Calculated properties

perovskite EuTiO$_3$ (No. 221)
functional: vdW-DF-cx
elastic stiffness c33: 361 GPa
elastic stiffness c44: 96.6 GPa
elastic stiffness c66: 96.6 GPa
experiment: C44 116.3 GPa (cubic perovskite, single crystal, 288 K, resonant ultrasound spectroscopy)

CaPtO3 (Cmcm)
functional: PET-OMAD, Reuss's bound at 300 K, on a structure that the potential relaxed and DFT didn't
bulk modulus B: 149 GPa

demicheleite-(Cl) (BiSCl) (No. 62)
functional: PBE
remark: it relaxed far from the starting structure
mean atomic volume: 30.0 Å³ per atom
experiment: volume 25.33 Å³/atom (diffraction)

wurtz-stannite AgCd$_2$GaS$_4$, on the r2SCAN structure
functional: G0W0 from r²SCAN, plus r²SCAN's shift by spin-orbit coupling
computed VBM–CBM gap: 2.40 eV
experiment: band gap 2.15 eV (300 K)

D019 YAl3 (P63/mmc)
functional: HSEsol
a-axis length: 6.201 Å
lattice parameter c: 4.620 Å
experiment: a = 6.276, c = 4.582 Å

rhombohedral Bi2Te3 (R-3m)
functional: r²SCAN+D4
static relative permittivity: 73.9
experiment: static permittivity 360 (rhombohedral layered (tetradymite type), in the basal plane, earlier optical experiment quoted)

V2AlC MAX phase (P63/mmc)
functional: r²SCAN0
characteristic Debye temperature Θ: 771 K
experiment: Debye temperature 696 K (211 MAX phase, from elastic constants)

YAG (Y$_3$Al$_5$O$_{12}$)
functional: revPBE
shear modulus of a randomly oriented polycrystal: 98.9 GPa
polycrystalline Young's modulus E: 246 GPa
effective isotropic Poisson ratio: 0.243
elastic stiffness c11: 285 GPa
elastic stiffness c12: 96.8 GPa
elastic stiffness c13: 96.8 GPa
experiment: shear modulus 113 GPa, Young's modulus 282 GPa (garnet, single crystal), Poisson's ratio 0.25 (garnet, single crystal, average from measured elastic constants, Brillouin scattering), C11 332 GPa (garnet, single crystal), C12 106.4 GPa (single crystal)

In2 S6 Zn3 (No. 156)
functional: HSEsol
a-axis length: 3.853 Å
lattice parameter c: 17.993 Å
experiment: a = 3.87, c = 18.9 Å (X-ray diffraction)

Br2 Ti1 (No. 164)
functional: LDA
m$_{spin}$(Ti): 0.05 Bohr magnetons

rock-salt LaS (Fm-3m)
functional: HSE06
mean atomic volume: 25.1 Å³ per atom
experiment: volume 25.08 Å³/atom (diffraction)

Mn3 Sn1 (No. 194)
functional: r²SCAN0
mean atomic volume: 18.9 Å³ per atom
experiment: volume 15.77 Å³/atom (diffraction)

O7 Ti2 Yb2 (No. 227)
functional: PBEsol
mean atomic volume: 11.3 Å³ per atom
experiment: volume 11.68 Å³/atom (diffraction)

Fe2 Mo3 O8 (No. 186)
functional: optB86b-vdW
mean atomic volume: 11.0 Å³ per atom
experiment: volume 11.20 Å³/atom (diffraction)

Ba4 Ga4 Se12 Sn1 (No. 114), on the r2SCAN+rVV10 structure
functional: HSE06
computed VBM–CBM gap: 2.41 eV
experiment: band gap 2.16 eV (tetragonal)

C2 La1 Ni1 (No. 38)
functional: RPBE
a-axis length: 4.031 Å
lattice constant b: 4.598 Å
lattice parameter c: 6.190 Å
experiment: a = 3.957, b = 4.561, c = 6.199 Å (orthorhombic CeNiC2 type, 300 K, neutron powder diffraction, on the paper's own axes)

pyrite-type OsSe$_2$
functional: PBE
mean atomic volume: 18.1 Å³ per atom
experiment: volume 17.52 Å³/atom (diffraction)

Ga2 Mg1 S4 (No. 15)
functional: revPBE+D3
static relative permittivity: 10.3

Li1 O8 V3 (No. 11)
functional: r²SCANh
a-axis length: 6.670 Å
lattice constant b: 3.538 Å
lattice parameter c: 11.706 Å
beta: 104.80 °

Bi1 Te2 Tl1 (No. 166)
functional: optB86b-vdW
a-axis length: 4.540 Å
lattice parameter c: 23.489 Å
experiment: a = 4.526, c = 23.116 Å (CsCl2I type)

NZP-type RbTi$_2$(PO$_4$)$_3$
functional: optB86b-vdW
elastic stiffness c33: 226 GPa
elastic stiffness c44: 81.0 GPa
elastic stiffness c66: 48.6 GPa

B2 MgAg (No. 221)
functional: PBE
mean atomic volume: 18.6 Å³ per atom
experiment: volume 18.16 Å³/atom (diffraction)

rutile FeF$_2$ (No. 136)
functional: PBEsol
m$_{spin}$(Fe): 3.34 Bohr magnetons
experiment: ordered moment 4 μB (for Fe, 23 K)

Gd1 Pt1 (No. 62)
functional: rVV10
E$_f$: -1.25 eV/atom
experiment: formation enthalpy -218.6 kJ/mol (powder, direct synthesis calorimetry)